Within HSE, Cu2GaBS4 [I-4] (+1.5% uniaxial strain along [100]) is found to have a mean atomic volume of 17 Å3/atom. Within HSE, ordered In₀.₅Al₀.₅P₀.₂₅Sb₀.₇₅ [P3m1] (at the lattice parameters of In₂Ga₂PSb₃) is found to have a theoretical minimum direct energy gap of 0.260 eV. Within r²SCAN, NbNi₅ [F4̄3m] (at a pressure of 2 GPa) is found to have a lattice parameter a of 6.511 Å, a ρ_calc of 9.299 g/cc, an average nearest-neighbor distance ⟨dNN⟩ of 2.427 Å, a distance from niobium to the closest atom in its first coordination shell of 2.700 Å, a distance from Nb to its farthest first-shell neighbor of 2.819 Å and a dilatation ΔV/V of -0.835 %. Within r2SCAN+D3(BJ), ZrPtSe2Te2 [P3m1] (+1.5% uniaxial strain along [11-20], other dimensions held) is found to have a lowest optical-branch frequency at the BZ center (negative for an imaginary mode) of 25.68 cm-1. BaSrCaFeSe₆ [F4̄3m] was studied in r²SCAN, where its mean atomic volume equals 27 Å3/atom. beta-BeO was studied in PET-OMat-S+D3(BJ) (machine-learned potential), where its mean atomic volume equals 7 Å3/atom. As measured, BeO (P42/mnm) has a volume of 6.97 Å³/atom (diffraction). HfZr₂Se₃Te₃ [Cm] was studied in rVV10, where its formation energy equals -1.0 eV per atom. Within r2SCAN+rVV10, Ru₂Rh [C2/c] (at the lattice parameters of Ru₂Ni) is found to have an electronic DOS in a window of about ±0.2 eV centered on the Fermi energy of 0.742 states/eV per atom. Hf₃VC₄ [I4/mmm] was studied in r²SCAN, where its electronic DOS in a window of about ±0.2 eV centered on the Fermi energy equals 0.329 states/eV per atom. CuBiS2 [Pnma] (at 1.5 GPa) was studied in PET-MAD-S 1.6 (machine-learned potential), where its mean atomic volume equals 21 Å3/atom. Measurements on CuBiS2 (Pnma) at ambient pressure find a volume of 21.85 Å³/atom (diffraction). IrO₂ [P4₂/mnm] was studied in HSE, where its electronic DOS in a window of about ±0.2 eV centered on the Fermi energy equals 0.384 states/eV per atom. LaRhP [I4₁md] ([110] axis strained uniaxially by -2.4%) was studied in optB88-vdW, where its theoretical Eg equals 0.0 eV. In the lab, unstrained LaRhP (I41md) shows a band gap of 0 eV (a metal, no gap). Within AM05, ordered Zr₁.₅Ti₀.₅N₂O [Amm2] (remark: doubtful: it includes the strain energy of another functional's geometry) is found to have an E_mix (ref. Zr₂N₂O and Ti₂N₂O, both I4/mmm) of 21.57 meV per atom. Sc2In2AlN5 [R-3m] was studied in GGA-PBEsol, where its me* equals 0.43 m₀. Li₂CN₂ [R3̄m] was studied in r²SCAN, where its mean atomic volume equals 11 Å3/atom. In the lab, Li2CN2 (I4/mmm) shows a volume of 11.78 Å³/atom (diffraction). HfCrSi₂C₄ [P3m1] was studied in MACE-MPA-0 (machine-learned potential) (remark: doubtful: the cell is unstable against strain in DFT), where its K0 equals 158 GPa. Within HISS, Mo₃Ni₂ [C2/m] is found to have a mean atomic volume of 13 Å3/atom. AgCuGa₂Se₂Te₂ [C2] was studied in r²SCAN, where its formation energy equals -0.4 eV per atom. HfMn₂Pt₉ [P3̄m1] was studied in PET-OMat-S (machine-learned potential), where its elastic modulus C44 equals 66.70 GPa, its νH equals 0.338, its speed of sound (longitudinal, polycrystalline) equals 4.106 km s⁻¹, its transverse wave speed cT in a polycrystalline solid equals 2.032 km s⁻¹ and its θD from elastic constants equals 271.9 K. CdBiP [C2] was studied in HSE (remark: doubtful: it includes the strain energy of another functional's geometry), where its formation energy equals 0.0 eV per atom. CrB-type SrSi [Cmcm] was studied in HSE, where its theoretical Eg equals 0.0 eV. La2Fe2AlSiC [Cm] was studied in DFT-LDA, where its theoretical Eg equals 0.0 eV. Within PET-OMat-S (machine-learned potential), V₂Pd₈NiRu [C2/m] ([010] axis strained uniaxially by +0.8%) is found to have a mean atomic volume of 14 Å3/atom. ReNiPdSe₆ [P312] (at the lattice parameters of MnNiPdSe₆) was studied in r2SCAN+rVV10, where its electronic DOS in a window of about ±0.2 eV centered on the Fermi energy equals 0.779 states/eV per atom. Al₂O₃ [C2/m] was studied in r²SCAN, where its average first-shell bond length around the Al site equals 1.997 Å. Within DD-r2SCANH, HgCl₂ [P3m1] is found to have a theoretical Eg of 4.3 eV. Experiment gives HgCl2 (Pnma) a band gap of 4.4 eV. Within GW (G₀W₀@HSE06), AlWN₃ [Ama2] is found to have a theoretical minimum direct energy gap of 3.397 eV. Within r²SCAN, Ba₂MgF₆ [I4/mmm] is found to have a lowest optical-branch frequency at the BZ center (negative for an imaginary mode) of 81.22 cm-1, an ε∞ (isotropic average) of 2.402, a directionally averaged long-wavelength refractive index of 1.550 and a birefringence (ne − no) of -0.010. Within MS1, SrPbBr4 [P4/mmm] (remark: doubtful) is found to have a direction-averaged hole mass mh (harmonic mean) of 1.271 m₀. Within MEAM (force field), CoPt₃ [C2/m] ((001) in-plane biaxial strain of +2.4%) is found to have a lowest optical-branch frequency at the BZ center (negative for an imaginary mode) of 99.91 cm-1. Within BEEF-vdW, Nb₁₀SnPb [C2/m] ([100] axis strained uniaxially by -0.75%) is found to have a mean atomic volume of 19 Å3/atom. Within PET-MAD-S 1.6 (machine-learned potential), WIrGe [F4̄3m] is found to have an isotropic shear modulus μ (Hill approximation) of 40.44 GPa, an isotropic Young's modulus in the Voigt–Reuss–Hill (VRH) scheme of 113.9 GPa, an elastic modulus C11 of 241.1 GPa, an elastic modulus C12 of 191.5 GPa, an elastic modulus C44 of 56.14 GPa and a νH of 0.409.